Calculated properties

We ran r2SCAN+D3(BJ) on a sheet of rhombohedral Sb2Se3 (R-3m) (1 layer) and found that its IP is 5.57 eV. Experiment gives Sb2Se3 (orthorhombic, Pbnm setting, Pnma) an ionisation energy of 5.13 eV ((100) face, XPS valence band edge and secondary electron cut-off).
When the (100) surface of Ge<sub>5</sub>Si (Imm2, #44) (H-capped slab of thickness 4.0 Å) is calculated with DFT-PBE, the IP is 4.99 eV.
When the (010) surface of GaAl3N4 (Cm) (6.3 Å film) is calculated with HSE06@PBE, the IP is 6.75 eV.
We ran rev-vdW-DF2 on a sheet of PbSe (Cmcm) (2 layers) and found that its IP is 4.63 eV.
When the (101) surface of Ba<sub>3</sub>In<sub>2</sub>O<sub>6</sub> (I4/mmm, #139) (d<sub>slab</sub> = 12.4 Å) is calculated with vdW-DF2, the IP is 4.51 eV.
We ran rev-vdW-DF2 on a 2D sheet of α-tin monoxide (P4/nmm, #129) (1-layer) and found that its IP is 5.60 eV. Measurements on SnO (P4/nmm) find an ionisation energy of 4.65 eV (film, p-type, measured in air, photoelectron spectroscopy in air).
We ran PBEsol+D3(BJ) on a 2D sheet of ordered In<sub>0.5</sub>Ga<sub>0.5</sub>S (P-3m1, #164) (1-layer) (remark: doubtful) and found that its IP is 6.47 eV.
When the (100) surface of aluminum tantalate (C2/m, #12) (d<sub>slab</sub> = 17.4 Å) is calculated with DFT-PBE, the IP is 7.66 eV.
When the (010) surface of ordered Cd<sub>0.4</sub>Hg<sub>0.6</sub>Se<sub>0.4</sub>Te<sub>0.6</sub> (Cm, #8) (d<sub>slab</sub> = 6.9 Å) is calculated with DFT (r2SCAN), the IP is 5.38 eV.
We ran HSE03 on a 2D sheet of antimony trisulfide (C2/m, #12) (1-layer) and found that its IP is 6.45 eV.
We ran DFT-PBE on the (001) surface of Sc2TaNbO8 (Immm) (10.3 Å film) and found that its IP is 7.00 eV.
When the (11-20) surface of ordered PbSe<sub>0.5</sub>Te<sub>0.5</sub> (R-3m, #166) (d<sub>slab</sub> = 9.0 Å) is calculated with LAK, the IP is 4.95 eV.
When the (100) surface of rutile tin dioxide (P4<sub>2</sub>/mnm, #136) (d<sub>slab</sub> = 9.7 Å) is calculated with DFT-PBE, the IP is 8.02 eV. In the lab, SnO2 (rutile, P42/mnm) shows an ionisation energy of 8.5 eV.
We ran DFT-PBEsol on the (001) surface of AgAsO2 (C2) (12.6 Å film) and found that its IP is 5.18 eV.
We ran DFT (r2SCAN) on the (010) surface of SiGe2N4 (P21/m) (7.6 Å film) and found that its IP is 6.12 eV.
When a sheet of MgCdI4 (C2/m) (4 layers) is calculated with PBE0@PBE, the IP is 7.26 eV.
We ran PBE+D3 on a 2D sheet of bismuth telluride (R-3m, #166) (3-layer) and found that its IP is 4.92 eV. Measurements on Bi2Te3 (R-3m) find an ionisation energy of 5.3 eV (photoemission threshold).
We ran HSE06@PBE on the (11-20) surface of wurtzite zinc selenide (P6<sub>3</sub>mc, #186) (d<sub>slab</sub> = 8.1 Å) and found that its IP is 6.55 eV. Experimentally, ZnSe (F-43m) has an ionisation energy of 6.82 eV (vacuum-cleaved surface).
We ran DFT-PBE on the (110) surface of VNiSi (F-43m, #216) (d<sub>slab</sub> = 7.8 Å) and found that its IP is 4.78 eV.
We ran DFT-PBE on the (11-20) surface of greenockite (cadmium sulfide) (d<sub>slab</sub> = 6.3 Å) and found that its IP is 6.08 eV. Measurements on CdS (P63mc) find an ionisation energy of 7.21 eV.
When a 2D sheet of CdI2-type hafnium diselenide (1-layer) is calculated with DFT-PBEsol, the IP is 5.58 eV.
When the (11-20) surface of CuPt-ordered GaP<sub>0.5</sub>As<sub>0.5</sub> (d<sub>slab</sub> = 6.0 Å) is calculated with DFT-PBE, the IP is 5.19 eV.
When the (0001) surface of hexagonal La2O3 (P-3m1) (6.0 Å film) is calculated with HSE06@PBE, the IP is 6.67 eV.
When the (110) surface of aluminum arsenide (d<sub>slab</sub> = 8.1 Å) is calculated with DFT (LDA), the IP is 5.56 eV. When AlAs (F-43m) is measured, the ionisation energy is 6 eV.